Cu3In5Sn3Sb in Amm2, +1.6% uniaxial strain along [010] by r²SCAN+D3(BJ) -> DOS near E_F (about ±0.4 eV) 0.381 states/eV per atom
B1 NaI by TPSS -> effective mass of electrons 0.28 m0
Zr3O in P6322 by SevenNet-0 (machine-learned potential) -> cell volume per atom 18.3 Å³ per atom [experiment: Zr3O (R-3c): volume = 17.83 Å³/atom (diffraction)]
cadmium beryllium fluoride CdBeF4 in Cmmm, #65 by PBEsol -> lowest Γ-point phonon frequency excluding acoustic modes (imaginary reported as negative) -387.2 1/cm, mean high-frequency relative permittivity 2.595
fcc Al by PBE -> DOS near E_F (about ±0.2 eV) 0.389 states/eV per atom, ⟨v_F⟩ 15.00 10⁵ m/s
SnGe2O6 in C2, +2.4% biaxial strain in the (001) plane by HSE06@PBE -> computed energy band gap 4.45 eV
lanthanum silver oxide LaAgO2 in P-6m2, #187, (0001)-plane biaxial strain: -3% by PET-OMat-S (machine-learned potential) -> ΔE vs. the undeformed cell 14.31 meV/atom, half-trace of the in-plane stress tensor (compression negative) -4.565 GPa
Al5InN4As2 in Cm, #8, -1.2% strain applied along the [001] axis by PBEsol -> cell volume per atom 14.6 Å³ per atom
V5NiO9F3 in Cm by PBE+U -> lattice parameter a 6.886 angstrom, lattice parameter b 6.458 angstrom, lattice constant c 8.899 angstrom, lattice parameter β (conventional cell) 90.00 deg
ordered Ge0.125Si0.875C in P3m1, #156 by LDA -> computed min. direct gap 2.841 eV
lead titanium tin oxide Pb3Ti2SnO9 in Cm, #8, (001)-plane biaxial strain: +0.75% by PBE -> directional harmonic mean hole mass ⟨1/m_h*⟩⁻¹ 0.696 m0, ΔE vs. the undeformed cell 0.587 meV/atom, half-trace of the in-plane stress tensor (compression negative) 1.137 GPa
RuNiSi4 in R-3m by PBEsol -> lattice parameter a 3.867 angstrom, lattice constant c 19.42 angstrom, mass per unit volume 5.391 g cm⁻³, mean nearest-neighbour distance 2.355 angstrom
ScGe2SbSe5 in P3m1, #156 by LDA -> cell volume per atom 22.8 Å³ per atom
platinum titanium silicide Pt6TiSi2 in P-6, #174 by PET-OMat-S (machine-learned potential) -> Hill-averaged shear modulus G_H 43.12 GPa, E_Hill 120.7 GPa, elastic constant C11 262.0 GPa, elastic constant C12 199.7 GPa, elastic constant C13 178.5 GPa, elastic constant C33 209.6 GPa
β-PdCu by PW91 (remark: doubtful) -> DOS near E_F (about ±0.2 eV) 0.609 states/eV per atom
Ge2Si in P3m1, #156, (0001)-plane biaxial strain: +4.5% by PBEsol -> lattice parameter a 4.138 angstrom, lattice constant c 9.523 angstrom, mass per unit volume 4.077 g cm⁻³, mean nearest-neighbour distance 2.432 angstrom, minimum first-shell distance around Si 2.410 angstrom, longest Si–X distance (X = first-shell neighbor) 2.497 angstrom